| formula | symmetry | system | functional | remark | result | experimental value |
|---|---|---|---|---|---|---|
| Cs3MnO4 | I-42m | - | r²SCAN | - | largest on-site spin moment 1.698 Bohr magnetons | - |
| SrMnBi2 | I-4m2 | - | r2SCAN+rVV10 | - | largest on-site spin moment 4.265 Bohr magnetons | SrMnBi2 (I4/mmm): ordered moment 3.75 μB (single crystal, for Mn, 10 K, single-crystal neutron diffraction) |
| Mn₂GeCl₆ | #12 | 90° spin spiral | optB86b-vdW+U | - | largest on-site spin moment 4.641 Bohr magnetons; energy difference ΔE with respect to the FM-initialised solution -0.367 meV per Mn atom | - |
| alpha-O | #12 | at p = 4.5 GPa | mBJ | - | largest on-site spin moment 0.884 Bohr magnetons | - |
| NiVO₄ | #13 | [010] axis strained uniaxially by -2.25% | HSE | - | largest on-site spin moment 0.914 Bohr magnetons | - |
| VF4 | P21/c | spins ferromagnetic | DFT-LDA | - | largest on-site spin moment 0.956 Bohr magnetons | - |
| MgV₂P₂O₁₀ | #12 | [010] axis strained uniaxially by -1% | PBEsol+SOC | - | largest on-site spin moment 0.980 Bohr magnetons; maximum absolute local orbital moment 0.018 Bohr magnetons | - |
| SrMn₂Te₃ | #164 | - | r²SCAN | not the ground state | largest on-site spin moment 4.480 Bohr magnetons | - |
| Ca₂CrSbO₆ | #12 | uud state | HSE | - | largest on-site spin moment 2.825 Bohr magnetons; magnetic energy difference ΔE vs. the FM-start calculation 2.869 meV per Cr atom | Ca2CrSbO6 (P21/c): ordered moment 2.6 μB (for Cr, low-temperature neutron powder diffraction) |
| Mg₇MnO₈ | #123 | - | PBEsol+U | - | largest on-site spin moment 4.432 Bohr magnetons | - |
| La₂NiSnO₆ | #123 | - | HSE03 | doubtful | largest on-site spin moment 1.704 Bohr magnetons | - |
| CsRbMgCrH6 | P3m1 | spins alternating (10-10) planes | r2SCAN+rVV10 | - | largest on-site spin moment 1.579 Bohr magnetons; energy relative to the FM-initialized state 0.13 meV per Cr atom | - |